With SevenNet-l3i5 (machine-learned potential), we obtain for monoclinic ordered MgGe0.5Si0.5O3 (space group Cc, #9) (uniaxial [010] strain of +3.6%) a V/N of 12.0 Å^3/atom.
With PBE, we obtain for monoclinic K2AuF4 (space group C2/m, #12) a ΔEf of -1.91 eV per atom.
Calculations on trigonal ordered Mg0.25Cd0.75S0.5Se0.5 (space group P3m1, #156) (in the MgZn3S2Se2 lattice) with PBEsol (remark: without LO-TO splitting) yield a highest optical phonon frequency at Γ of 431 1/cm.
Measurements on TaSe2 (P63mc) find a volume of 21.75 Å³/atom (diffraction). With PBE+D3(BJ), we obtain for 4Hc-tantalum diselenide a V/N of 21.1 Å^3/atom.
As measured, Ba4Sb2O (I4/mmm) has a volume of 33.55 Å³/atom (diffraction). With r2SCAN, we obtain for anti-Ruddlesden-Popper Ba4Sb2O a V/N of 36.5 Å^3/atom.
As measured, Si (Fd-3m) has a band gap of 1.11 eV (cubic). Calculations on c-silicon with LDA yield a computed energy band gap of 0.45 eV.
With PBE, we obtain for NbWO4 (space group P21/c) (+3% shear strain between [010] and [001]) an average nearest-neighbor distance of 2.034 angstrom, a smallest first-neighbour distance of niobium of 2.065 angstrom and a longest Nb bond length in the first coordination shell of 2.125 angstrom.
Calculations on tetragonal chromium nitride (space group I4/mmm, #139) (+3.6% shear deformation between [100] and [001]) with PBEsol yield a net spin moment of 0.00 μ_B/atom.
Calculations on orthorhombic Ti5Mo2C3N4 (space group Imm2, #44) (under biaxial strain of +1.5% in the (100) plane) with PBEsol yield a longest C bond length in the first coordination shell of 2.202 angstrom and a strain perpendicular to the (100) plane of -0.924 %.
With SevenNet-0 (machine-learned potential), we obtain for orthorhombic Hf4CN2 (space group Cmme, #67) (under biaxial strain of -1.6% in the (001) plane) a V/N of 13.6 Å^3/atom.
In experiments on PdFe (P4/mmm), the ordered moment is 3.01 μB (for Fe, extrapolated from room temperature to 0 K, by neutron diffraction). Calculations on L10 PdFe (AFM, alternating (110) planes) with PBE yield a maximum local spin moment of 2.769 μ_B.
Calculations on monoclinic Pd3PtNi8 (space group C2/m, #12) with EAM (force field) (remark: without LO-TO splitting) yield a highest optical phonon frequency at Γ of 275 1/cm.
With GLLB-SC, we obtain for rhombohedral Ca2PI (space group R-3m, #166) (uniaxial [11-20] strain of -1.2%) a direction-averaged hole mass mh (harmonic mean) of 0.829 m_0.
With EAM (force field), we obtain for hunchunite (Au2Pb) (under biaxial strain of +3.6% in the (110) plane, other dimensions fixed) a minimum optical phonon frequency ω_min at the Γ point (imaginary modes negative) of 35.12 1/cm.
Calculations on Al6As2PSb3 (space group Cm) (+0.75% shear strain between [100] and [010]) with PET-OMat-S (machine-learned potential) yield a strain energy per atom of 0.142 meV per atom and a τ of 0.246 GPa.
With PBE, we obtain for orthorhombic Fe6Co5Ni (space group Pmmm, #47) (uniaxial [010] strain of +0.8%) a longest Co bond length in the first coordination shell of 2.472 angstrom and a strain averaged over the two transverse directions of -0.331 %.
Calculations on orthorhombic lead(II) bromide (space group Pnma, #62) (in the PbCl2 lattice) with HSE06 yield a computed direct band gap of 4.040 eV.
As measured, HfSiO4 (amorphous) has a band gap of 6.0 eV. With HSE06, we obtain for orthorhombic hafnium silicate (space group Cmmm, #65) a computed energy band gap of 3.47 eV.
Calculations on monoclinic Mg4CdPdAs4 (space group Pm, #6) with PBEsol yield a V/N of 20.4 Å^3/atom.
Experiment gives AlSb (F-43m) a bulk modulus of 57 GPa (zincblende, EDXD). With PBE, we obtain for AlSb (space group F-43m) a bulk modulus B of 50 GPa.
Calculations on rhombohedral GaInO3 (space group R3c, #161) (in the ScInO3 lattice) with PBEsol (remark: doubtful) yield a mean high-frequency relative permittivity of 5.423.
In the lab, PbZr0.5Ti0.5O3 (alloy, P4mm) shows a refractive index of 2.54 (film, ellipsometry at 633 nm). In the lab, PbZr0.5Ti0.5O3 (perovskite, P4mm) shows an electronic permittivity of 5.64 (film, spectroscopic ellipsometry). Calculations on orthorhombic ordered PbZr0.5Ti0.5O3 (space group Pmm2, #25) with PBE yield a minimum optical phonon frequency ω_min at the Γ point (imaginary modes negative) of 45.21 1/cm, a mean high-frequency relative permittivity of 6.144 and a static refractive index n(0) averaged over directions of 2.479.
Calculations on Sn2GeSi5 (space group P-42m) with PBEsol yield a shear modulus (VRH average) of 45.87 GPa, a polycrystalline Young's modulus (Hill) of 113.7 GPa, an elastic stiffness coefficient c11 of 117.3 GPa, an elastic stiffness coefficient c12 of 49.95 GPa, an elastic stiffness coefficient c13 of 49.97 GPa and an elastic stiffness coefficient c33 of 119.3 GPa.
In the lab, CsGeI3 (R3m) shows a volume of 42.79 Å³/atom (293 K, diffraction). Calculations on CsGeI3 (space group R3m) with r2SCAN yield a V/N of 45.3 Å^3/atom.